Calculated properties

Au1 Cu4 Hf1 (F-43m), under biaxial strain of -1% in the (001) plane by HSE06 → volume 13.8 Å³ per atom
Al2 Ru1 W1 (I4/mmm) by MACE-MPA-0 (machine-learned potential) (remark: without LO-TO splitting) → maximum zone-center phonon frequency (no LO-TO splitting) 343 cm^-1
Au4 Hf1 Mn1 (C2/m) by r²SCAN → density of states within about 0.2 eV of the Fermi energy 0.318 states/eV per atom, spin polarisation in the vicinity of the Fermi level 21.09 %, largest single-site spin moment (m_max) 4.363 μB
Mo1 Ni3 (Pmmm) by r²SCAN (remark: doubtful) → electron-phonon mass enhancement parameter λ 0.364
Bi2 S3 (C2/m) by rVV10 (remark: doubtful: it relaxed to a cell whose proportions differ from the given one's by over 8%) → volume 26.8 Å³ per atom [observed: Bi2 S3 (Pnma): volume = 25.35 Å³/atom (diffraction)]
Sb2S3 (P21/m), on the lattice of Sb2Se3 by LDA → calculated minimum direct band gap 0.455 eV [observed: unstrained Sb2S3 (Pnma): smallest direct gap = 1.72 eV (single crystal, optical absorption)]
Ga1 Ir2 Ti1 (I4/mmm) by GGA-PBEsol → lowest zone-center optical phonon frequency (negative if imaginary) 117.8 cm^-1, basal-plane ρ_e-ph at 300 K 49.02 μΩ-cm, phonon contribution to the c-axis resistivity at 300 K 5.708 μΩ-cm, electron-phonon mass enhancement parameter λ 0.280, average distance an electron travels between collisions at 300 K 12.76 nm
CdHg6Te7 (R3m) by PET-MAD-S 1.6 (machine-learned potential) (remark: without LO-TO splitting) → maximum zone-center phonon frequency (no LO-TO splitting) 146 cm^-1
HfW2O8 (C2/m) by rVV10 → volumetric mass density 6.348 g/cm³, nearest-neighbor distance averaged over all atoms 1.815 Å, interaxial angle β in the conventional cell 90.57 degrees, average distance from the Hf site to its 6 nearest neighbors 2.082 Å
N6 Nb1 Zr5 (P-6m2) by r²SCAN → ρ(300 K) 45.7 μΩ-cm
Au2 Nb3 Ta5 (Amm2) by GGA-PBEsol → enthalpy of formation -0.07 eV per atom
Mg1 Ni2 P2 (I4/mmm) by PET-OMat-S (machine-learned potential) → lowest zone-center optical phonon frequency (negative if imaginary) 128.2 cm^-1